Calculations on WOsPt [Ama2] with r2SCAN meta-GGA yield a crystal density of 21.15 g/cm³, an atomization energy per atom of 7.39 eV per atom and a density of states at the Fermi energy of 0.393 per eV per atom.

With r2SCAN+rVV10, we obtain for thallium(I) hydroxide [P2_13] a pressure derivative of the average refractive index (dn/dP) of 62.75 10⁻³ per GPa, a largest stress-optical coefficient of 49.7 per TPa, a highest AO figure of merit for longitudinal acoustic waves of 212.72 10⁻¹⁵ s³/kg and a largest Brillouin scattering figure of merit n⁷p²/ρv of 885 10⁻⁹ m² s/kg.

Calculations on LaPd5 [P6/mmm] with r2SCAN meta-GGA yield a volume per atom of 18 Å³ per atom. Experiment gives it a volume of 17.97 Å³/atom (diffraction).

With r2SCAN+rVV10, we obtain for TlLu2CuTe4 [R3m] a frequency of the lowest-lying optic mode at the zone centre of 29 cm-1 and a phonon ω_max of 188 cm-1.

With r2SCAN meta-GGA, we obtain for anti-NiAs-type rhodium monoboride a solar absorptance of a flat surface of 52 %, a −Re(ε)/Im(ε) at a wavelength of 633 nm of 0.00, a reflectivity R(λ = 633 nm) of 42 % and a visible light transmittance of a film 10 nm thick of 33 %.

With r2SCAN+rVV10, we obtain for PbReO4Cl [Pmn21] a net magnetization of 0.0 Bohr magnetons per atom.

With r2SCAN meta-GGA, we obtain for MgNiAl2 [Cmcm] a line resistivity at 8 nm linewidth and 300 K (square cross-section, r2SCAN) of 16.6 μΩ·cm.

With HSE06 hybrid DFT, we obtain for Tl2CdSnSe4 [I-42m] a computed direct band gap of 1.11 eV. Experiment gives it a band gap of 1.32 eV (300 K, optical absorption).

Calculations on Mn2Ga2O7 [Fd-3m] with r2SCAN+U yield a maximum local magnetic moment of 2.61 μ_B, a magnetization of 0.67 T and a lowest energy among non-FM spin configurations, referenced to FM of 17 meV per magnetic atom.

With r2SCAN+rVV10, we obtain for Cs2Mo3Te3 [P-6m2] a formation energy from the elements of -0.6 eV per atom.

Calculations on ReGaSi [P4/nmm] with r2SCAN meta-GGA yield a volume per atom of 15 Å³ per atom.

With DFT (PBEsol), we obtain for B2 NiGa a net magnetization of 0.0 Bohr magnetons per atom.

Calculations on NaInGe2O6 [C2/c] with r2SCAN meta-GGA (remark: without LO-TO splitting) yield a highest phonon wavenumber at q = 0 (without LO–TO splitting) of 888 cm-1.

With r2SCAN meta-GGA, we obtain for sodium bismuth sulfide [Fd-3m] a crystal density of 5.16 g/cm³, an energy relative to competing phases of -94 meV atom⁻¹ and an atomization energy per atom of 3.19 eV per atom.

With DFT (PBEsol), we obtain for Ac3PdPt2Sn3 [P-62m] a logarithmically averaged phonon energy ħω_log of 9.3 meV and a λ_ep⟨(ħω)²⟩ of 30 meV².

Calculations on CaMgOsH6 [F-43m] (element: H) with a learned potential, harmonic, on a structure that the potential relaxed and DFT didn't yield a lowest zone-center optical phonon frequency (MLIP, imaginary shown as negative) of 150 cm-1, a ML-potential frequency of the top Gamma-point phonon excluding the LO shift of 2048 cm-1, a phonon ω_min over cell-doubling q (ML potential, < 0 if imaginary) of 80 cm-1, a largest imaginary phonon frequency from a machine-learning potential (given as negative, 0 if none) of 0 cm-1, a phonon ω_max (MLIP) of 2054 cm-1 and an average phonon frequency from a machine-learning interatomic potential of 813 cm-1.